DFT results

With r²SCAN, we obtain for LiSr4CeCd4As7 [#160] (no spin) a mass per unit volume of 5.49 g/cm3 and a cohesive energy E_c of 3.21 eV atom⁻¹.

Calculations on chromium(III) tantalate (CrTaO4) [#10] with r²SCAN+U (remark: the magnetic order is undecided) yield a net magnetic moment μ of 0.25 μ_B/atom.

Calculations on the (10-12) surface of Hf2InP [P63/mmc] with r²SCAN yield a work function φ of 3.55 eV.

With r²SCAN, we obtain for Zn2SnS4 [#82] a net magnetic moment μ of 0.00 μ_B/atom.

Calculations on Ba6Sr2CaAl6O18 [#166] (temperature: 600) with Boltzmann equation in PET-MAD, on a structure that the potential relaxed and DFT didn't yield a mean relative phonon linewidth at 600 K (BTE, machine-learning potential) of 8.70 %.

Calculations on baddeleyite-type tantalum oxide nitride with HSE yield a calculated minimum direct band gap of 3.38 eV. Measurements on it find a smallest direct gap of 2.67 eV (powder, optical).

With HSE, we obtain for sulvanite-type copper tantalum telluride a N_v*K* (electrons, HSE06) of 3.2, a m_e* (HSE06, lightest direction) of 1.42 m_e, a maximum eigenvalue of the electron effective mass tensor at the HSE06 level of 1.42 m_e, a min[E_CB2(k) − E_CB1(k)] for k near the CBM (HSE06) of 0.28 eV, an assured electron complexity factor (HSE06) of 3.2 and an assured m*_DOS,e (HSE06) of 3.08 m_e.

Calculations on magnesium dioxide (MgO2) [#58] with HSE yield a frequency of the highest-intensity Raman-active mode at the HSE06 level of 998 cm⁻¹, a HSE06 Raman efficiency of the most intense line above 50 cm⁻¹ of 115.4 10⁻⁹ per cm and steradian, a total Raman scattering efficiency above 50 cm⁻¹ (HSE06, LO modes excluded) of 227.8 10⁻⁹ per cm and steradian, a fraction of the total integrated Raman intensity in the strongest peak (HSE06) of 51 % and a highest Γ-point phonon frequency without LO–TO splitting (HSE06) of 1000 cm⁻¹.

With HSE, we obtain for Cd2Au2O7 [#227] a net magnetic moment μ of 0.00 μ_B/atom.

Calculations on CdAlBiTe [#160] with r²SCAN+rVV10 yield a mass per unit volume of 5.98 g/cm3, a formation energy with respect to competing phases of 12 meV/atom and a cohesive energy E_c of 2.78 eV atom⁻¹.

With r²SCAN+rVV10, we obtain for trifluorosulfonium tetrafluoroborate ((SF3)(BF4)) [#160] a K_0 of 17 GPa.

With r²SCAN, we obtain for Cu2ZnS3 [#9] a calculated band gap E_g of 0.00 eV.